Simulation summary

| compound | space group | experiment | functional | remark | result |
|---|---|---|---|---|---|
| gold chloride AuCl$_{3}$ | P2$_{1}$/c | formation enthalpy = -28 kcal/mol (298 K) | DFT (PBE) | it relaxed far from the starting structure | energy of formation -0.3 eV per atom |
| CeRu2Si2 | I4/mmm, tetragonal | volume = 17.15 Å³/atom (diffraction) | r²SCANh | - | volume 17 Å³ per atom |